SrHfTe<sub>6</sub>, two-dimensional crystal by PET-MAD-S 1.6 (machine-learned potential) (remark: without LO-TO splitting) → highest Γ-point phonon frequency 161 1/cm
CdRuPAs (R3m) by PET-OMAD-S (machine-learned potential) (remark: without LO-TO splitting) → highest Γ-point phonon frequency 438 1/cm
beta-ZnP<sub>2</sub>O<sub>6</sub>, +1% strain applied along the [010] axis by GGA-PBEsol → lattice parameter along the a axis 7.665 Å, length of lattice vector b 7.741 Å, c lattice constant 16.42 Å, volumetric mass density 3.048 g/cm^3, avg. NN distance r<sub>NN</sub> 1.564 Å, shortest P nearest-neighbour distance 1.488 Å; vs experiment: ZnP2O6 (Cc): a = 7.635, b = 7.608, c = 16.335 Å (single crystal, 293 K, single-crystal X-ray diffraction, on the paper's own axes); unstrained ZnP2O6 (amorphous): density 2.88 g/cm³ (melt-quenched glass)
Cd4S3Se (P3m1) by GW (G₀W₀@PBEsol) → computed band-gap energy 1.4 eV